Simulation summary

RPBE predicts that BaCuSeF (P4/nmm) has a formation energy of -1.95 eV per atom. r²SCAN, corrected for spin-orbit coupling predicts that β-pyrochlore CsOs₂O₆ has a formation energy of -1.37 eV per atom. vdW-DF-cx gives FeB-type HfSi a formation energy of -0.86 eV per atom. Measurements on it find a formation enthalpy of -0.737 eV/atom (298 K, listed as formation energy). BLYP gives SrFe2As2 (I4/mmm) a spin moment of Fe of 2.10 μB. When it is measured, the ordered moment is 0.94 μB (for Fe). BLYP predicts that ScF₃ (Pm3̄m) has a volume of 17.1 Å³ per atom. Experiment gives it a volume of 16.15 Å³/atom (300 K, diffraction). revPBE gives NaCl-type BaSe a calculated band gap of 2.17 eV. Experimentally, BaSe (Fm-3m) has a band gap of 3.58 eV. OFR2 predicts that TiS₃ (P2₁/m) (remark: without LO-TO splitting) has a highest zone-center phonon of 547 cm⁻¹. Measurements on it find a highest zone-centre phonon of 556 cm⁻¹ (monoclinic, 300 K, Raman spectroscopy). r²SCAN+D3 gives Lu₅Ge₃ (P6₃/mcm) a formation energy of -0.90 eV per atom. In the lab, it shows a formation enthalpy of -745 kJ/mol (give or take 0.023, at 298 K). r²SCAN+D3 predicts that Co2FeSi (Fm-3m) has a volume of 10.8 Å³ per atom. BEEF-vdW gives monoclinic Cu₂GeS₃ a bulk modulus of 64 GPa. BEEF-vdW predicts that galena (PbS) (Fm3̄m) has an elastic constant C33 of 118 GPa, an elastic constant C44 of 19.7 GPa and an elastic constant C66 of 19.7 GPa. In the lab, it shows a C44 of 23 GPa (300 K). optB86b-vdW predicts that Ba2YCu4O8 (Cmmm) has an elastic constant C33 of 189 GPa, an elastic constant C44 of 15.8 GPa and an elastic constant C66 of 54.8 GPa.